{"formula": "KVTeO6", "sg": "Ima2", "xc": "a learned potential, on a structure that the potential relaxed and DFT didn't", "mean atomic volume of the structure optimised with a machine-learned potential and not with DFT [Å³/atom]": 14.33, "E_f (MLIP energy and geometry, not DFT-relaxed) [eV/atom]": -1.832, "ΔE_MLIP vs. competing phases (MLIP-relaxed, not DFT-relaxed) [meV/atom]": -16}
{"formula": "hexagonal Ni2SbTe2", "sg": "P6_3mc", "xc": "a learned potential, on a structure that the potential relaxed and DFT didn't", "mean atomic volume of the structure optimised with a machine-learned potential and not with DFT [Å³/atom]": 20.08, "E_f (MLIP energy and geometry, not DFT-relaxed) [eV/atom]": -0.231, "ΔE_MLIP vs. competing phases (MLIP-relaxed, not DFT-relaxed) [meV/atom]": 103, "experiment": "Ni2SbTe2 (P63/mmc): volume = 20.63 Å³/atom (diffraction)"}